At the PBEsol level, Sr2MnO4 in I4/mmm (+1% uniaxial strain along [110]) shows a cell volume per atom of 12.6 Å^3/atom. In experiments on unstrained Sr2MnO4 (I4/mmm), the volume is 12.80 Å³/atom (diffraction).
At the PET-MAD-S 1.6 (machine-learned potential) level, powellite (CaMoO₄) shows a cell volume per atom of 13.0 Å^3/atom. In experiments on it, the volume is 12.99 Å³/atom (298 K, diffraction).
At the PBE level, CrSi3P3 in P21 shows a net spin moment of 0.00 μ_B/atom.
According to PBEsol, Ba₂TiSnO₆ in Fm3̄m (biaxially strained by -0.8% in the (001) plane) (remark: without LO-TO splitting) has a top zone-centre optical mode of 766 cm⁻¹.
At the BLYP level, ZrRuC in P6̄2m ((112̄0) plane strained biaxially by +2.4%, remaining dimensions unchanged) shows a density of states within about 0.2 eV of the Fermi energy of 0.502 states/eV per atom, a strain-induced change in total energy of 22.69 meV/atom and a ⟨σ_∥⟩ (tension positive) of 10.57 GPa.
At the PBEsol level, a sheet of ordered InSe₀.₅S₀.₅ (biaxial strain ε_∥ = +2.4%) (remark: doubtful) shows an electron affinity χ of 4.79 eV.
According to B3LYP, ZrTiN2I2 in Pmm2 has a computed E_g^dir of 1.687 eV.
According to r2SCAN, ordered Sn₀.₅Ge₀.₅Pb₂ in P3m1 has an E_form of 0.19 eV/atom.
At the SevenNet-0 (machine-learned potential) level, NbW in Pm3̄m shows a bulk elastic modulus of 248 GPa.
At the PBEsol level, a sheet of SbOBr shows an average in-plane Young's modulus Y_2D of 51.62 N/m.
According to PBE, Li₂RhGa in F4̄3m (remark: without LO-TO splitting) has a top zone-centre optical mode of 425 cm⁻¹.
According to PBE, Pb2TiNbO6 in P4/mmm (at 5 GPa) has a density of states within about 0.2 eV of the Fermi energy of 0.262 states/eV per atom.
At the PBE+D3(BJ) level, BiNbBr8 in C2/m (+0.75% biaxial strain in the (001) plane) shows a strain-induced change in total energy of 0.274 meV/atom and a ⟨σ_∥⟩ (tension positive) of 0.229 GPa.
According to PBE, WN in P6₃mc (biaxially strained by -3.6% in the (0001) plane) has a lowest optical phonon frequency at Γ (imaginary shown as negative) of 69.40 cm⁻¹.
At the PBE level, InGaAl₂O₆ in R3 (biaxially strained by +2% in the (0001) plane) shows a strain-induced change in total energy of 10.45 meV/atom and a ⟨σ_∥⟩ (tension positive) of 8.359 GPa.
According to r2SCAN, NiAs-type AlAs in P6₃/mmc has an E_form of -0.32 eV/atom. Measurements on AlAs (F-43m) find a formation enthalpy of -27.8 kcal/mol, or -0.603 eV/atom (298 K).
At the PBE level, YFeGa₃Ge in I4mm shows a cell volume per atom of 18.1 Å^3/atom.
At the PBE level, CoZnO2 in P3m1 (-0.75% biaxial strain in the (0001) plane) (remark: not the ground state) shows a cell volume per atom of 12.0 Å^3/atom.
According to PBE+U, K₃Co₂F₉ in P6₃/mmc has a computed E_g sampled on the k-grid (possibly larger than the full-zone gap, set to 0 when less than 0.1 eV) of 1.83 eV.
At the r2SCAN level, YRu₃Si₂ in P6/mmm (in the unit cell of YRu₃Al₂) shows a computed bandgap of 0.00 eV.
At the r2SCAN level, K3Co2O4 in Cmcm shows a net spin moment of 0.33 μ_B/atom.
At the PBE level, Li₂ZrTeO₆ in R3 (biaxially strained by +1.6% in the (0001) plane) shows a computed bandgap of 2.74 eV. Experiment gives unstrained Li2ZrTeO6 (R3) a band gap of 4.06 eV.
At the PET-OMat-S (machine-learned potential) level, ordered Sc₀.₆Al₀.₄N in Immm shows a lowest optical phonon frequency at Γ (imaginary shown as negative) of -63.99 cm⁻¹.
According to Stillinger-Weber (force field), Zn₃SSeTe in P3m1 (biaxially strained by -1.5% in the (0001) plane) has a strain-induced change in total energy of 6.570 meV/atom and a ⟨σ_∥⟩ (tension positive) of -3.006 GPa.
At the PBEsol level, Na₂NbOsO₆ in R3̄ shows a density of states within about 0.2 eV of the Fermi energy of 0.411 states/eV per atom.
According to PBEsol, Si₅C₃Ge₂ in I4̄m2 has a cell length a of 3.308 Å, a c-axis length of 25.16 Å, a mass per unit volume of 3.880 g/cm³, a mean nearest-neighbour (NN) spacing of 2.013 Å, a shortest C–neighbor distance in the first coordination shell of 1.928 Å and a maximum distance from C to its first-shell neighbors of 1.947 Å.
According to LDA, FeTaO₄ in C2/m (remark: doubtful: it includes the strain energy of another functional's geometry) has an energy relative to the P21/c phase of -9.87 meV/atom.
At the PBEsol level, CuAu-ordered In₀.₅Ga₀.₅Sb shows a mass per unit volume of 5.633 g/cm³, a mean nearest-neighbour (NN) spacing of 2.706 Å, a cell length a of 4.463 Å, a c-axis length of 6.334 Å and a smallest separation between any gallium atom and another atom of 2.675 Å.
At the PBE level, WAsO₅ in Pnma (remark: doubtful) shows a density of states within about 0.4 eV of the Fermi energy of 0.311 states/eV per atom.
At the LDA level, Zr3TiO8 in P-43m shows a computed bandgap of 3.41 eV.
At the PBE+D3 level, 1T-SnSe₂ in P3̄m1 (uniaxially strained by -1% along [11̄00]) shows a cell volume per atom of 26.4 Å^3/atom. In the lab, unstrained SnSe2 (P-3m1) shows a volume of 25.74 Å³/atom (diffraction).
According to LDA, W2MoSi6 in Fmmm has a computed bandgap of 0.00 eV.